DFT results

PBE gives FeAgK2F6 in Fm-3m, No. 225 (+1% [111] uniaxial strain) (remark: not the ground state) an a of 8.736 Å, a mass per unit volume of 3.546 g/cm3, an average nearest-neighbour interatomic distance of 2.234 Å, a minimum first-shell coordination distance d_min of Ag of 2.398 Å, a largest Ag–ligand distance in the first coordination shell of 2.398 Å and an average lateral strain of -0.517 %.
PBEsol predicts that InAlP2 in R3m (at 8 GPa) has an a of 3.893 Å, a cell length c of 19.11 Å, a mass per unit volume of 4.047 g/cm3, an average nearest-neighbour interatomic distance of 2.340 Å and a mean bond length between the P site and its 4 nearest neighbours of 2.388 Å.
PBE predicts that SiGe7 in Amm2, No. 38 (-1% [010] uniaxial strain) has an a of 4.057 Å, a unit-cell parameter b of 8.028 Å, a cell length c of 11.47 Å, a mass per unit volume of 4.769 g/cm3, an average nearest-neighbour interatomic distance of 2.458 Å and a minimum first-shell coordination distance d_min of Ge of 2.439 Å.
LDA gives TiBaO3 in Amm2, No. 38 an a of 3.935 Å, a unit-cell parameter b of 5.605 Å, a cell length c of 5.616 Å, a mass per unit volume of 6.253 g/cm3, an average nearest-neighbour interatomic distance of 2.070 Å and a minimum first-shell coordination distance d_min of O of 1.878 Å. In experiments on it, a = 3.984, b = 5.674, c = 5.692 Å (diffraction, on the paper's own axes). In experiments on TiBaO3 (phase not stated), the density is 6.017 g/cm³ (annealed commercial powder, X-ray diffraction).
PBE+U predicts that CoAgSiO4 in C2221, No. 20 has an a of 7.599 Å, a unit-cell parameter b of 7.723 Å and a cell length c of 7.048 Å.
PBE+U gives Sr3FeCoO6 in R-3c an a of 9.637 Å and a cell length c of 10.72 Å.
PBE gives Ga2AlInP4 in Cm, No. 8 an a of 14.74 Å, a unit-cell parameter b of 3.957 Å, a cell length c of 6.872 Å, a mass per unit volume of 3.792 g/cm3, an average nearest-neighbour interatomic distance of 2.404 Å and a ∠(a, c) of the conventional cell of 117.7 degrees.
r2SCAN gives W2Ta2HfC5 in Imm2, No. 44 (+1.2% [010] uniaxial strain) an a of 3.140 Å, a unit-cell parameter b of 4.512 Å, a cell length c of 15.71 Å, a mass per unit volume of 14.45 g/cm3, an average nearest-neighbour interatomic distance of 2.206 Å and a minimum first-shell coordination distance d_min of W of 2.187 Å.